We ran PET-OMAD-S (machine-learned potential) on Ti3NbCo12 [Cmmm] and found that its average volume per atom is 11.1 Å3/atom.
We ran CHGNet 0.3.0 (machine-learned potential) on FLi2MnO2 [Cc, monoclinic] (+2% equibiaxial strain in (001)) and found that its average volume per atom is 9.6 Å3/atom.
As measured, AsNi (P63/mmc) has a volume of 14.07 Å³/atom (diffraction). We ran MACE-MPA-0 (machine-learned potential) on niccolite (AsNi) and found that its average volume per atom is 14.6 Å3/atom.
In the lab, unstrained La2O3 (Ia-3) shows a volume of 18.62 Å³/atom (diffraction). We ran PBEsol on hexagonal La2O3 [P-3m1, trigonal] (uniaxial [1-100] strain of -0.75%) and found that its average volume per atom is 15.9 Å3/atom.
Experiment gives unstrained NiO (Fm-3m) a volume of 9.12 Å³/atom (diffraction). When NiO [P42/mmc, tetragonal] (uniaxial [100] strain of +2%) is calculated with PBEsol, the average volume per atom is 9.7 Å3/atom.
We ran r2SCAN on AlLuO7Zr2 [Imma, orthorhombic] and found that its average volume per atom is 12.0 Å3/atom.
We ran r²SCAN+D3(BJ) on HfSSe [P3m1, trigonal] (P3m1-type order, 25% pairs of dissimilar atoms) and found that its average volume per atom is 23.6 Å3/atom.
We ran PBE on GaIn4Sb5 [R3m, rhombohedral] and found that its average volume per atom is 35.2 Å3/atom.
When Al2CoRh [P4/mmm, tetragonal] is calculated with MACE-MPA-0 (machine-learned potential), the average volume per atom is 12.7 Å3/atom.
When MnO2Zn [P1, triclinic] is calculated with CHGNet 0.3.0 (machine-learned potential) (remark: doubtful), the average volume per atom is 13.3 Å3/atom.
When Sr3PBi [Pm-3m] is calculated with PBEsol, the average volume per atom is 37.1 Å3/atom.
We ran r2SCAN on Au6AsPO8 [P23] and found that its average volume per atom is 14.4 Å3/atom.